According to LDA, Cu1 Sb2 Sn1 in I-42d has a density of states within about 0.2 eV of the Fermi level of 0.524 states/eV per atom.

According to PBEsol, Cd2MgSSe2 in P-3m1 has a mean electron mass of 0.22 electron masses.

According to PBEsol+DMFT, Al1 Co1 Ge1 in P4/nmm has a largest lasting moment of a d shell in the paramagnet of 0.108 μB, a largest instantaneous moment of a d shell of 1.315 μB and a mass enhancement of the quasiparticles of 1.220.

According to r2SCAN, Al1 Ga1 P1 Sb1 in P-4m2 has a mean electron mass of 0.15 electron masses.

According to PET-MAD-S 1.6 (machine-learned potential), Au1 Cu1 La2 in Pmc21 (remark: doubtful: it relaxed to a cell whose proportions differ from the given one's by over 8%) has a shear modulus (Hill average) of 15.58 GPa, a Young's modulus (Hill average) of 42.87 GPa, a Poisson's ratio (Hill average) of 0.376, a longitudinal speed of sound in a polycrystal of 3.029 km/s, a transverse speed of sound in a polycrystal of 1.349 km/s and an elastic Debye temperature of 152.8 K.

According to HSE06, Al3 La1 Pd4 in C2/m ((0001) in-plane biaxial strain of -1%) has a density of states within about 0.2 eV of the Fermi level of 0.373 states/eV per atom.

According to HLE17, Mn2GaAl in P4/mmm has a calculated band gap of 0.00 eV.

According to Stillinger-Weber (force field), ordered HgSe0.125Te0.875 in Pmm2 ((001) in-plane biaxial strain of -2.4%) has a volume of 32.3 Å³ per atom.

According to r2SCAN, Ag2 As6 Ge1 Sn3 in P1 has an energy of formation of -0.03 eV per atom.

According to rVV10, CH3Cl3Sn in Pnma (sheared by +1.2% between the [001] and [010] axes) has an energy relative to the unstrained cell of 0.047 meV/atom and a shear stress of 0.062 GPa.

At the r2SCAN level, a two-dimensional (2D) nanosheet of Mo1 Re1 S4 (remark: doubtful) shows a lattice constant a of 3.167 Å and a height between the outermost atoms of 3.200 Å.

At the LDA level, Al2 Hf1 N4 Zn1 in I-42m shows an elastic constant C13 of 162.4 GPa, an elastic constant C33 of 276.6 GPa, an elastic constant C44 of 98.71 GPa, a Poisson's ratio (Hill average) of 0.329, a longitudinal speed of sound in a polycrystal of 6.722 km/s and a transverse speed of sound in a polycrystal of 3.392 km/s.

According to PET-MAD-S 1.6 (machine-learned potential), Pb1 Pt6 Ta1 in P4/mmm has a lowest optical phonon at the zone centre (negative if imaginary) of 52.51 cm⁻¹.

At the PET-OMat-S (machine-learned potential) level, Hf1 Mn4 Sc5 in P4/mmm (remark: doubtful: it relaxed to a cell whose proportions differ from the given one's by over 8%) shows a bulk modulus of 42 GPa.

According to HSE06, C1 Mn4 in Pm-3m (at the lattice parameters of Mn4N) has an elastic constant C44 of 81.96 GPa, a largest spin moment on one atom of 4.336 μB, a Poisson's ratio (Hill average) of 0.281, a longitudinal speed of sound in a polycrystal of 5.449 km/s, a transverse speed of sound in a polycrystal of 3.005 km/s and an elastic Debye temperature of 419.1 K.

According to rigid-ion Morse (force field), Ba4 O10 Zr3 in I4/mmm has a lowest optical phonon at the zone centre (negative if imaginary) of 50.62 cm⁻¹.

According to PBEsol, Mo6 Ta2 W1 in C2/m has an energy of formation of -0.10 eV per atom.

According to PBEsol, Al3 Ga2 Ni1 Sc3 in P-62m has a volume of 16.7 Å³ per atom.

According to PBEsol, C1 N3 Si4 in Cmmm has a volume of 9.0 Å³ per atom.

According to HSE06+D3, C5H4N2O3S2 in P-1 has a calculated smallest direct gap of 3.456 eV.

According to PBEsol, Cs2TlRhF6 in Fm-3m has a volume of 19.3 Å³ per atom.

According to HSE06, Ag2ZnGeTe4 in I-42m (remark: doubtful) has a calculated band gap of 0.32 eV.

At the PBEsol level, Cu1 P1 S3 in P42/mnm (pressure: 1 GPa) shows a calculated smallest direct gap of 1.261 eV. In the lab, Cu1 P1 S3 (P42/mnm) at ambient pressure shows a band gap of 2.2 eV (298 K, UV-vis diffuse reflectance).

According to PBEsol, Cr1 Ni3 in Pmmm ((001) in-plane biaxial strain of +1%) has a net moment of 0.00 μB per atom.

According to MACE-MPA-0 (machine-learned potential), Ni2 Pd5 in C2/m has a lowest optical phonon at the zone centre (negative if imaginary) of 91.97 cm⁻¹.

At the r2SCAN+D3(BJ) level, Br3 H1 Si1 in P63 (remark: without LO-TO splitting) shows a top optical phonon of 2317 cm⁻¹.

At the r2SCAN level, Br6 Cs2 Pd1 Zn1 in I4/mmm shows a reflectance at 589 nm of 15.37 %, a refractive index at 589 nm of 2.283, an extinction coefficient at 589 nm of 0.109, a refractive index at 193 nm of 2.178 and an extinction coefficient at 193 nm of 0.481.

At the HSE03 level, Al5 Co4 Mo1 in P4/mmm ((001) in-plane biaxial strain of +1.2%) shows a calculated band gap of 0.00 eV.

At the r2SCAN+D3(BJ) level, Nb1 S2 Se2 W1 in Pm shows an energy of formation of -0.94 eV per atom.

According to r2SCAN+D3(BJ), C14H10N4O4 in P-1 (pressure: 0.5 GPa) has a mean electron mass of 3.41 electron masses.

At the PBEsol level, Ba1 Ca1 O6 Zr2 in Amm2 shows an energy of formation of -3.35 eV per atom.

According to HSE06, Mn3 P1 in I-4 (-0.8% [001] uniaxial strain) has a density of states within about 0.4 eV of the Fermi level of 0.342 states/eV per atom, a spin polarisation near the Fermi level of -7.15 % and a largest spin moment on one atom of 3.276 μB.